[GGA-PBEsol] cubic Tl₃CeF₆ [Fm3̄m], 0.5 GPa: density of states N(E) averaged over approximately EF ± 0.2 eV = 0.475 states/eV per atom, spin polarisation in the vicinity of the Fermi level = 61.00 %, largest atomic spin magnetic moment = 0.645 Bohr magnetons
[r²SCAN] Mg5ZnO6 [Cm]: mh* (harmonic average over directions) = 2.548 m_0
[CHGNet 0.3.0+D3(BJ) (machine-learned potential)] rhombohedral LaSb₅O₁₂ [R3̄m], biaxial ε∥ = +2.4%, (0001) plane: total energy per atom referenced to zero strain = 8.597 meV per atom, mean in-plane stress (negative in compression) = 3.853 GPa
[r²SCAN] monoclinic HfPtSe₂Te₂ [P2/m], 1.5 GPa (remark: doubtful): density of states N(E) averaged over approximately EF ± 0.2 eV = 0.183 states/eV per atom
[PBE+U] trigonal Ag₁₄Co₂O₉ [P3̄]: lattice parameter a = 7.326 Å, c = 8.220 Å
[DFT-LDA] strontium dicarbide-II [C2/c], uniaxial strain ∥ [001]: -2%: me* = 0.48 m_0
[PET-OMAD-S (machine-learned potential)] PbSi4C5 [P3m1]: ΔEf = 0.24 eV per atom
[r²SCAN] hexagonal Ba₃P [P6₃/mcm], 6 GPa: lattice parameter a = 6.570 Å, c = 7.191 Å, volumetric mass density = 5.472 g cm⁻³, nearest-neighbor distance averaged over all atoms = 3.028 Å, minimum first-shell distance around Ba = 3.028 Å, maximum first-shell Ba–neighbour separation r_max = 3.028 Å
[r²SCAN+D3(BJ)] trigonal LiSbS₂ [P3m1] (remark: doubtful: it includes the strain energy of another functional's geometry): ΔEf = -0.72 eV per atom
[SevenNet-0 (machine-learned potential)] orthorhombic ZnSiO₃ (zinc metasilicate) [Ibam], uniaxial strain ∥ [010]: -0.5%: cell volume per atom = 14.4 Å3/atom [experimental value: unstrained ZnSiO3 (C2/c): volume = 11.05 Å³/atom (diffraction)]
[PET-MAD-S 1.6 (machine-learned potential)] trigonal GaAlBSb₃ [P3m1]: lowest zone-center optical phonon frequency (negative if imaginary) = 33.30 cm-1
[PET-OMat-S (machine-learned potential)] zinc-blende AlAs [F-43m], -3% biaxial strain in the (001) plane (remark: without LO-TO splitting): top zone-centre optical mode = 364 cm-1 [experimental value: unstrained AlAs (zinc blende, F-43m): highest zone-centre phonon = 363 cm⁻¹ (Raman)]
[GGA-PBEsol] CSi3 [P-4m2], +2.25% shear strain between [100] and [001]: nearest-neighbor distance averaged over all atoms = 2.044 Å, minimum first-shell distance around Si = 1.969 Å, maximum first-shell Si–neighbour separation r_max = 2.285 Å
[GGA-PBEsol] NbTi3O8 [C222] (remark: doubtful): density of states N(E) averaged over approximately EF ± 0.4 eV = 0.336 states/eV per atom
[PET-OMat-S (machine-learned potential)] rhombohedral CSi₄ [R3m] (remark: without LO-TO splitting): top zone-centre optical mode = 733 cm-1
[SevenNet-l3i5 (machine-learned potential)] tetragonal Ba₃ZrTi₂S₉ [P4mm] (remark: without LO-TO splitting): top zone-centre optical mode = 414 cm-1
[rigid-ion Morse (force field)] orthorhombic ordered Ba₀.₅Sr₀.₅ZrO₃ [Amm2], (010) biaxial strain, ε∥ = +3%, ε⊥ = 0 (remark: doubtful): total energy per atom referenced to zero strain = 31.64 meV per atom, mean in-plane stress (negative in compression) = 10.70 GPa
[GFN1-xTB (tight binding)] SnSi3C2Ge2 [P3m1] (remark: without LO-TO splitting): top zone-centre optical mode = 731 cm-1
[HSE] orthorhombic Cd₂SeSO₈ [Amm2]: computed minimum direct band gap = 4.516 eV
[MACE-MPA-0 (machine-learned potential)] monoclinic VNb₂TaO₈ [P2/m] (remark: without LO-TO splitting): top zone-centre optical mode = 691 cm-1
[GGA-PBEsol] cubic Ag₂CoSn [Fm3̄m]: largest atomic spin magnetic moment = 1.574 Bohr magnetons
[GGA-PBE] cubic perovskite SrNbO3 [Pm-3m], -0.5% uniaxial strain along [110]: volumetric mass density = 5.671 g cm⁻³, nearest-neighbor distance averaged over all atoms = 2.195 Å, minimum first-shell distance around O = 2.029 Å, maximum first-shell O–neighbour separation r_max = 2.033 Å, mean transverse normal strain = 0.167 %
[GGA-PBEsol] cubic CeOSe [F4̄3m]: mh* (harmonic average over directions) = 1.249 m_0
[GW (G₀W₀@PBE)] tetragonal Ba₂SnTiO₆ [P4/mmm], 16 GPa: computed minimum direct band gap = 3.795 eV
[PET-OMAD-S+D3(BJ) (machine-learned potential)] alpha-lithium nitride, biaxial ε∥ = -0.5%, (0001) plane: total energy per atom referenced to zero strain = 0.279 meV per atom, mean in-plane stress (negative in compression) = -0.904 GPa
[GFN1-xTB (tight binding)] monoclinic ordered W₀.₅Mo₀.₅S₁.₇₅Se₀.₂₅ [Pm] (remark: doubtful: it relaxed to a cell whose proportions differ from the given one's by over 8%): mh* (harmonic average over directions) = 0.867 m_0, Voigt–Reuss–Hill shear modulus = 31.30 GPa, Hill-averaged Young's modulus = 79.36 GPa, Poisson's ratio νH in the Hill approximation = 0.268
[HSE] GeBiSbTe4, sheet, +2% biaxial strain in its plane: computed minimum direct band gap = 0.683 eV
[GGA-PBEsol] trigonal Ca₃HfTi₂O₉ [P3̄m1], in the Sr₃HfTi₂O₉ lattice: computed minimum direct band gap = 2.359 eV
[GGA-PBE] Ta₂GaC MAX phase, uniaxial strain ∥ [0001]: +0.5%: computed E_gap = 0.00 eV
[r²SCAN+D3(BJ)] 1T-TiSSe [P3m1]: bulk elastic modulus = 41 GPa
[r²SCAN+D3(BJ)] monoclinic ordered Hf₀.₂₅Ti₀.₇₅Se₂ [Cm] (remark: doubtful: it includes the strain energy of another functional's geometry): ΔEf = -1.16 eV per atom
[SevenNet-l3i5 (machine-learned potential)] trigonal RbAgCl₂ [P3̄m1]: lowest zone-center optical phonon frequency (negative if imaginary) = 36.89 cm-1